Simulation summary

According to r²SCAN, Er2PtS (Cmcm) has a cell volume per atom of 21.1 A^3/atom.
According to r²SCAN, Ra3Er2O5I2 (I4/mmm) has a D_calc of 7.73 g/cm3 and an energy relative to competing phases of 26 meV atom⁻¹.
At the r²SCAN level, a neutral hafnium vacancy (V_{Hf}) in triclinic Lu4Hf3O12 (P-1) shows a change in net spin moment caused by a single vacancy of 0.00 μ_B.
According to r²SCAN, hexagonal Ce7Rh3 (P63mc) has a cell volume per atom of 26.9 A^3/atom.
At the r2SCAN+rVV10 level, monoclinic CsNi2Se2 (C2/m) (nonmagnetic calculation) shows an E_f of -0.62 eV atom⁻¹.
According to r²SCAN, orthorhombic HfW23N48 (C222) has an E_f of -0.29 eV atom⁻¹.
According to r2SCAN+rVV10, monoclinic Zr2PdGe (P21/m) has a magnetization M of 0.00 Bohr magnetons per atom.
According to r²SCAN, the (10-12) surface of hexagonal Zr2Fe3Al (P63/mmc) has a γ_surf of 2.26 J/m^2.
At the the study of adsorption in BEEF-vdW (on RPBE's structures) level, the (001) surface of ThGeTe (I4/mmm) shows a standard deviation of the sulfur adsorption energy over the BEEF-vdW ensemble of 0.13 eV.
According to r2SCAN+rVV10, paratellurite (tellurium dioxide) has an E_f of -1.14 eV atom⁻¹. In experiments on it, the formation enthalpy is -322.7 kJ/mol.
According to r²SCAN, cubic CuAl2S4 (Fd-3m) (remark: the magnetic order is undecided) has a largest atomic magnetic moment of 0.15 μ_B, a J_s of 0.00 T, a magnitude of the spin polarization at the Fermi level of 0.00 % and an energy gain of the FM state over the most stable alternative spin configuration of -1 meV per magnetic atom.
According to r²SCAN, La2Ir2O7 (Fd-3m) (remark: the magnetic order is undecided) has a largest atomic magnetic moment of 0.35 μ_B, a J_s of 0.00 T, a magnitude of the spin polarization at the Fermi level of 0.00 % and an energy gain of the FM state over the most stable alternative spin configuration of -3 meV per magnetic atom.